Crystal, Space group, Case, Functional, Remark, Result, observed
SbRuO3, P4mm, -, DFT-PBE, -, density of states N(E) averaged over approximately E_F ± 0.2 eV 0.426 states/eV per atom, -
CuAl₃, P4/mmm, -, DFT-PBEsol, -, density of states N(E) averaged over approximately E_F ± 0.2 eV 0.296 states/eV per atom; Fermi-surface average of v_F 11.09 10⁵ m/s, -
Cr₂Tl, I4/mmm, (001) in-plane biaxial strain of +3%, DFT-PBEsol, -, "density of states N(E) averaged over approximately E_F ± 0.2 eV 0.998 states/eV per atom; Fermi-surface average of v_F 2.814 10⁵ m/s; E(ε) − E(0) 16.05 meV atom⁻¹; average in-plane normal stress (+ tensile, − compressive) 6.147 GPa", -
Au₃Ag₂Cu₂In₂, P3m1, -, DFT-PBEsol, -, density of states N(E) averaged over approximately E_F ± 0.2 eV 0.274 states/eV per atom, -
AuPdZn₂, Fm-3m, -, DFT-PBEsol, -, density of states N(E) averaged over approximately E_F ± 0.2 eV 0.324 states/eV per atom; Fermi-surface average of v_F 11.05 10⁵ m/s, -
Ta₂NbN₃, P-6, (10-10) in-plane biaxial strain of -2.25%, LAK, doubtful, density of states N(E) averaged over approximately E_F ± 0.2 eV 0.086 states/eV per atom, -
orthorhombic platinum silicide, Pnma, "[010] axis strained by +2%, remaining dimensions unchanged", WC, -, density of states N(E) averaged over approximately E_F ± 0.2 eV 0.229 states/eV per atom, -
LiInB2Si2, P-3m1, at 3 GPa, DFT (LDA), -, density of states N(E) averaged over approximately E_F ± 0.2 eV 0.228 states/eV per atom, -
Ti₂SiGe, Pmma, -, DFT-r2SCAN, -, density of states N(E) averaged over approximately E_F ± 0.2 eV 0.373 states/eV per atom, -
TiAlO₃, R3c, uniaxial strain ε = +2% along [1-100], DFT-PBEsol, -, density of states N(E) averaged over approximately E_F ± 0.2 eV 0.506 states/eV per atom; degree of spin polarisation around E_F 99.70 %; maximum local spin moment 0.677 μ_B; E(ε) − E(0) 2.783 meV atom⁻¹; applied uniaxial stress (σ > 0 for tension) 4.718 GPa, -
CoAl₃, R-3m, -, DFT-PBE, -, density of states N(E) averaged over approximately E_F ± 0.2 eV 0.479 states/eV per atom; Fermi-surface average of v_F 5.164 10⁵ m/s; degree of spin polarisation around E_F -22.01 %; maximum local spin moment 0.600 μ_B, -
niobium metal (Nb), Im-3m, at a pressure of 12 GPa, PW91, -, density of states N(E) averaged over approximately E_F ± 0.2 eV 1.411 states/eV per atom; Fermi-surface average of v_F 5.949 10⁵ m/s; ħω_p (directional average) 9.969 eV; direction-averaged resistivity scaling figure of merit (ρ_0λ) 3.643 10⁻¹⁶ Ω m², "Nb (Im-3m) at ambient pressure: plasma energy 7.21 eV (from infrared Drude fit, optical), product of resistivity and mean free path 3.7 10⁻¹⁶ Ω m² (the empirical constant of Goodman and Kuhn)"